ScY₂AlO₆ (#146); PBE; mass per unit volume 4.648 g cm⁻³; mean distance to the closest neighbouring atom 2.032 Å; a-axis lattice constant 5.427 Å; unit-cell edge length c 14.53 Å; average of the 6 shortest interatomic distances from the Y site 2.295 Å
SnGe₂Se₃ (#12), P = 3 GPa; PBE; V/N 23.2 Å³ per atom
ordered SnS₀.₅Se₀.₅ (#31), -2% (010) biaxial strain; LDA; V/N 23.7 Å³ per atom
Cd4HgS5 (Cm); vdW-DF-C09; V/N 24.6 Å³ per atom
Zr₄Fe₆AlSb (#164), magnetic moments reversed on every other (0001) plane; LAK (remark: doubtful: it includes the strain energy of another functional's geometry); ΔE relative to the FM-initialized calculation -6.88 meV per Fe atom
TiNbC (#160); MACE-MPA-0 (machine-learned potential); frequency of the lowest Γ-point optical mode (negative values denote imaginary frequencies) 182.0 cm⁻¹
AlB₂N₂P (#44), -1.2% (001) biaxial strain; PBEsol; V/N 12.8 Å³ per atom
FeCo₆Pt₇ (#123), P = 2.5 GPa; PBE; a-axis lattice constant 2.691 Å; unit-cell edge length c 26.02 Å; mass per unit volume 15.64 g cm⁻³; mean distance to the closest neighbouring atom 2.658 Å; minimum first-shell distance around Pt 2.654 Å; d_max from Pt to its first coordination shell 2.691 Å
ordered In₁.₅Ga₀.₅O₃ (#146), -1.5% (0001) biaxial strain; PBEsol (remark: doubtful); hole conductivity effective mass (directional harmonic mean) 1.505 m0
ordered Mg₀.₂Zn₀.₈O (#12); PET-OMAD-S (machine-learned potential); V/N 9.6 Å³ per atom
C (#148); PBE; E − E(diamond structure) 821.0 meV/atom
ordered Mg₀.₅Cd₀.₅CuO₂ (#156); PET-OMat-S (machine-learned potential); frequency of the lowest Γ-point optical mode (negative values denote imaginary frequencies) 27.41 cm⁻¹
MoSi₃C₄ (#156); PBEsol; DOS near EF (about ±0.2 eV) 0.261 states/eV per atom
ordered In₀.₅Al₀.₅P₀.₅Sb₀.₅ (#156), fixed InAlAsSb cell; PET-OMat-S (machine-learned potential); C44 22.64 GPa; νH 0.225; longitudinal wave velocity of the polycrystalline aggregate 4.309 km s⁻¹; polycrystalline transverse sound velocity 2.567 km s⁻¹; Debye temperature derived from elastic moduli 272.8 K
W3S4Se2, sheet; PBEsol (remark: doubtful); E_vac − E_VBM 5.26 eV
tavorite LiHFePO₅, spin polarization neglected; PBE; V/N 9.2 Å³ per atom; vs experiment: LiHFePO5 (P-1): volume = 9.71 Å³/atom (293 K, diffraction)
BaSrRu2O6 (Imm2); PBE; enthalpy of formation -1.75 eV atom⁻¹
Ta2TiN3 (P-6m2), at 4 GPa; LDA (remark: doubtful: the average over energy may be far from the value at the Fermi level itself, and can even change the other way); DOS near EF (about ±0.2 eV) 0.409 states/eV per atom
Sn3SiO8 (Cmmm), +2% uniaxial strain along [001]; PBE; electron effective mass m* 0.18 m0
ordered Mg₀.₂₅Cd₀.₅Hg₀.₂₅Te (#6), sheared by +2.25% between the [010] and [100] axes; PET-OMat-S (machine-learned potential); strain-induced change in total energy 0.877 meV/atom; shear stress σs 0.340 GPa
zinc-blende AlP; LAK; νH 0.241; estimated Vickers hardness (empirical correlation) 8.547 GPa; longitudinal wave velocity of the polycrystalline aggregate 8.462 km s⁻¹; polycrystalline transverse sound velocity 4.942 km s⁻¹; Debye temperature derived from elastic moduli 593.7 K; vs experiment: Vickers hardness = 9.4 GPa (zincblende), Debye temperature = 687 K (300 K)
W₂MoO₉ (#164), (112̄0) plane strained biaxially by +2.4%, remaining dimensions unchanged; PBEsol; mean distance to the closest neighbouring atom 1.897 Å; minimum first-shell distance around O 1.877 Å; d_max from O to its first coordination shell 2.008 Å
Ca₃P₂ (#164), -1% [112̄0] uniaxial strain; PBEsol; hole conductivity effective mass (directional harmonic mean) 0.463 m0; strain-induced change in total energy 0.166 meV/atom; σ_uniaxial (tensile > 0) -0.269 GPa
Li₂NbBiO₆ (#148), +2.25% (0001) biaxial strain; PBE; V/N 11.9 Å³ per atom